Q: What does PET-OMat-S (machine-learned potential) give for Pt3NiGeSi3 (space group Pm) (at 8 GPa)?
A: The volume per atom is 14.3 Å³/atom.

Task: estimate the GGA-PBEsol result for CaIrS2O (space group Cmcm).
Answer: volume per atom 15.8 Å³/atom

Task: estimate the GGA-PBE result for ordered ZnS0.75Te0.25 (space group Cm) (biaxial ε∥ = -3%, (001) plane).
Answer: volume per atom 21.7 Å³/atom

Task: estimate the GGA-PBE result for CaCu5 (space group P6/mmm).
Answer: volume per atom 15.4 Å³/atom

Q: What does GGA-PBEsol give for ordered Sn0.25Si0.75 (space group R3m) (+1% [11-20] uniaxial strain)?
A: The volume per atom is 23.4 Å³/atom.

Task: estimate the MACE-MPA-0+D3(BJ) (machine-learned potential) result for antimony sulfide (space group C2/m).
Answer: volume per atom 24.4 Å³/atom
Experiment gives Sb2S3 (Pnma) a volume of 24.36 Å³/atom (diffraction).

Q: What does EAM (force field) give for Ti7Cu3Al4 (space group P4mm)?
A: The volume per atom is 16.2 Å³/atom.

Q: What does AM05 give for silicon dioxide (space group P6222)?
A: The volume per atom is 13.9 Å³/atom.
Experiment gives it a volume of 13.23 Å³/atom (diffraction).

Task: estimate the GGA-PBE result for NiRu (space group P4/mmm).
Answer: volume per atom 12.4 Å³/atom

Q: What does SevenNet-0 (machine-learned potential) give for CaAuAs (space group P63/mmc)?
A: The volume per atom is 23.1 Å³/atom.

Q: What does LAK give for YLuN2 (space group P4/mmm)?
A: The volume per atom is 14.3 Å³/atom.

Task: estimate the GGA-PBE result for H2GeMoO6 (space group R-3).
Answer: volume per atom 8.2 Å³/atom